Computed values

r²SCAN+D3(BJ) run on LaLiOSe in P4/nmm, No. 129 finished: hole mass (harmonic mean over directions) = 0.647 m_e
r2SCAN meta-GGA run on WMoTaC3 in P-6, No. 174 (remark: without LO-TO splitting) finished: top optical phonon = 658 cm⁻¹
rSCAN run on SrAuP in P-6m2, No. 187 finished: density of states within about 0.2 eV of the Fermi level = 0.234 states/eV per atom, mean Fermi velocity = 3.904 10⁵ m/s
DFT (PBEsol) run on In2Ga4NP4As in P1, No. 1 finished: volume = 20.3 Å³ per atom
r2SCAN meta-GGA run on Cs2Na3LiSbAs in Pm finished: energy of formation = -0.56 eV per atom
r2SCAN meta-GGA run on anti-ThCr2Si2-type La2BiO2, +3.38% shear strain between [001] and [100] finished: lowest optical phonon at the zone centre (negative if imaginary) = 56.99 cm⁻¹
MACE-MPA-0 (machine-learned potential) run on Y3AlO in Pm-3m, No. 221 (remark: without LO-TO splitting) finished: top optical phonon = 358 cm⁻¹
DFT (PBEsol) run on Ag2CuMg in Pmm2, No. 25 finished: calculated band gap = 0.00 eV
DFT (PBEsol) run on LaNbO4 in P21/c finished: lowest optical phonon at the zone centre (negative if imaginary) = -170.7 cm⁻¹, mean electronic relative permittivity = 5.689, long-wavelength refractive index (mean over directions) = 2.385 [experiment: LaNbO4 (fergusonite, C2/c): refractive index 2.187 (single crystal, greatest principal value)]
DFT (PBEsol) run on LaPt4Ag in P-6m2, No. 187 finished: density of states within about 0.2 eV of the Fermi level = 0.708 states/eV per atom, shear modulus (Hill average) = 69.58 GPa, Young's modulus (Hill average) = 184.9 GPa, elastic constant C11 = 276.9 GPa, elastic constant C12 = 134.9 GPa, elastic constant C13 = 122.9 GPa
PBEsol+D3(BJ) run on orthorhombic ZnSiN2 in Pna21, -1% biaxial strain in the (001) plane finished: calculated band gap = 3.52 eV
HSE06 hybrid DFT run on MoRu5Si4 in P4/mmm finished: energy of formation = -0.70 eV per atom
DFT (PBEsol) run on Cd3Zn3S4Se2 in P3m1, No. 156 finished: energy of formation = -0.67 eV per atom
r2SCAN meta-GGA run on chalcopyrite CdSiAs2 in I-42d, +4.5% shear strain between [110] and [001] finished: energy relative to the unstrained cell = 7.188 meV/atom, shear stress = 2.133 GPa
r2SCAN meta-GGA run on calcium disulfide (CaS2) in I4/mcm, No. 140 (remark: without LO-TO splitting) finished: top optical phonon = 492 cm⁻¹
rVV10 run on S in Cmcm, at 4 GPa finished: volume = 21.0 Å³ per atom [experiment: S (Fddd) at ambient pressure: volume 25.76 Å³/atom (298 K, diffraction)]